First-principles data

Experiment gives In0.5Al0.5P (zincblende random alloy, F-43m) a smallest direct gap of 2.6 eV (film, low-temperature optical absorption). According to PBE0@PBE, InAlP2 [P3m1] (+2% biaxial strain in the (11-20) plane) has a theoretical band gap of 2.59 eV. At the r2SCAN level, TaNb₂C₃ [C2/m, monoclinic] (C2/m ordered phase, 39% dissimilar pairs) shows a theoretical band gap of 0.00 eV. According to r2SCAN, antiperovskite Sc₃AlC [Pm3̄m, cubic] (lattice fixed to that of Sc₃GaC) has a theoretical band gap of 0.00 eV. At the PBEsol level, K₂SbNbO₆ [Pmm2, orthorhombic] shows a theoretical band gap of 0.68 eV. In experiments on unstrained BaTiO3 (P4mm), the band gap is 3.2 eV. According to GW (G0W0 from PBE), tetragonal BTO (+1.2% [110] uniaxial strain) has a theoretical band gap of 3.24 eV. Measurements on MgO (phase not stated) find a band gap of 7.8 eV (bulk value, approximate). At the GW (G0W0 from PBEsol) level, wurtzite magnesium oxide shows a theoretical band gap of 5.68 eV. According to PBEsol, Ru2PtNi [P4/mmm] (-1.2% uniaxial strain along [100]) has a theoretical band gap of 0.00 eV. At the rSCAN level, InAgO [Cmme, orthorhombic] shows a theoretical band gap of 0.00 eV. According to LDA+SOC, WAu [Pm-3m] has a theoretical band gap of 0.00 eV. At the PBE level, Pt₂Ni₂GeSi₃ [Pm, monoclinic] (+2% strain along the [100] axis, no transverse cell relaxation) shows a theoretical band gap of 0.00 eV. In experiments on unstrained PbTe (Fm-3m), the band gap is 0.31 eV (direct). According to GW (G0W0 from PBE), B1 lead telluride (ε_biax = -0.5% in the (110) plane) has a theoretical band gap of 1.11 eV. In the lab, unstrained WMoS4 (alloy, P63/mmc) shows a band gap of 1.4 eV (photoluminescence at ambient conditions). According to GW (G0W0 from PBE), WMoS₄ [P6̄m2, hexagonal] (ε_biax = -1.5% in the (0001) plane) has a theoretical band gap of 1.37 eV.